rhombohedral Bi₂Te₃ in R3̄m, under an applied pressure of 6 GPa by LDA -> volume per atom 29.6 A^3/atom [measured: Bi2Te3 (R-3m) at ambient pressure: volume 33.87 Å³/atom (diffraction)]